DFT results

Crystal, Space group, Method, Result, observed
Hf4Rh7Ge6, Im-3m, DFT (r2SCAN), ħω_p 2.14 eV; root mean square (RMS) electron velocity on the Fermi surface 3.02 ×10⁵ m/s; ρλ 34.6 ×10⁻¹⁶ Ω m², -
Ti2AuIn, P4/mmm, DFT (r2SCAN), ħω_p 4.71 eV; root mean square (RMS) electron velocity on the Fermi surface 5.30 ×10⁵ m/s; ρλ 13.1 ×10⁻¹⁶ Ω m²; smallest principal plasma frequency 3.61 eV; maximum plasma frequency 5.17 eV; best-axis ρλ 11.3 ×10⁻¹⁶ Ω m², -
Li2Pt3Sb2, R3m, DFT (r2SCAN), ħω_p 4.75 eV; root mean square (RMS) electron velocity on the Fermi surface 5.85 ×10⁵ m/s; ρλ 14.3 ×10⁻¹⁶ Ω m²; smallest principal plasma frequency 4.24 eV; maximum plasma frequency 4.99 eV; best-axis ρλ 13.6 ×10⁻¹⁶ Ω m², -
Re6IrPd, P-6m2, DFT (r2SCAN), ħω_p 4.63 eV; root mean square (RMS) electron velocity on the Fermi surface 4.87 ×10⁵ m/s; ρλ 12.3 ×10⁻¹⁶ Ω m²; smallest principal plasma frequency 4.57 eV; maximum plasma frequency 4.75 eV; best-axis ρλ 12.1 ×10⁻¹⁶ Ω m², -
PdTe2, Pa-3, DFT (r2SCAN), ħω_p 3.14 eV; root mean square (RMS) electron velocity on the Fermi surface 4.39 ×10⁵ m/s; ρλ 24.4 ×10⁻¹⁶ Ω m², "PdTe2 (P-3m1): plasma energy 4.5 eV (in the basal plane, 10 K, infrared reflectivity)"
MgZnAl2, I4/mmm, DFT (r2SCAN), ħω_p 9.61 eV; root mean square (RMS) electron velocity on the Fermi surface 13.4 ×10⁵ m/s; ρλ 7.36 ×10⁻¹⁶ Ω m²; smallest principal plasma frequency 9.31 eV; maximum plasma frequency 9.75 eV; best-axis ρλ 7.14 ×10⁻¹⁶ Ω m², -
Eu2NiRhIn4, Amm2, DFT (r2SCAN), ħω_p 3.52 eV; root mean square (RMS) electron velocity on the Fermi surface 3.88 ×10⁵ m/s; ρλ 17.6 ×10⁻¹⁶ Ω m²; smallest principal plasma frequency 3.36 eV; maximum plasma frequency 3.82 eV; best-axis ρλ 13.9 ×10⁻¹⁶ Ω m², -
YSc2Zr3N6, C2/m, DFT (r2SCAN), ħω_p 5.89 eV; root mean square (RMS) electron velocity on the Fermi surface 8.18 ×10⁵ m/s; ρλ 12.1 ×10⁻¹⁶ Ω m²; smallest principal plasma frequency 5.79 eV; maximum plasma frequency 5.96 eV; best-axis ρλ 11.7 ×10⁻¹⁶ Ω m², -
La2SnTe, R-3m, r2SCAN+rVV10, ħω_p 1.46 eV; root mean square (RMS) electron velocity on the Fermi surface 4.27 ×10⁵ m/s; ρλ 102 ×10⁻¹⁶ Ω m²; smallest principal plasma frequency 1.30 eV; maximum plasma frequency 1.54 eV; best-axis ρλ 92.6 ×10⁻¹⁶ Ω m², -
Sc2ZrOs3Si3, Amm2, DFT (r2SCAN), ħω_p 3.02 eV; root mean square (RMS) electron velocity on the Fermi surface 4.68 ×10⁵ m/s; ρλ 26.6 ×10⁻¹⁶ Ω m²; smallest principal plasma frequency 1.61 eV; maximum plasma frequency 4.62 eV; best-axis ρλ 11.5 ×10⁻¹⁶ Ω m², -
CaPdIn6, P4/mmm, DFT (r2SCAN), ħω_p 5.33 eV; root mean square (RMS) electron velocity on the Fermi surface 9.46 ×10⁵ m/s; ρλ 17.5 ×10⁻¹⁶ Ω m²; smallest principal plasma frequency 4.96 eV; maximum plasma frequency 5.50 eV; best-axis ρλ 16.4 ×10⁻¹⁶ Ω m², -
PdPt2Ge4, C2/m, DFT (r2SCAN), ħω_p 4.75 eV; root mean square (RMS) electron velocity on the Fermi surface 6.97 ×10⁵ m/s; ρλ 16.7 ×10⁻¹⁶ Ω m²; smallest principal plasma frequency 3.52 eV; maximum plasma frequency 5.58 eV; best-axis ρλ 12.6 ×10⁻¹⁶ Ω m², -